* Na₄OBr₂ (I4/mmm): SevenNet-l3i5 (machine-learned potential) cell volume per atom 22 Å³/atom; vs measured: volume = 21.77 Å³/atom (diffraction)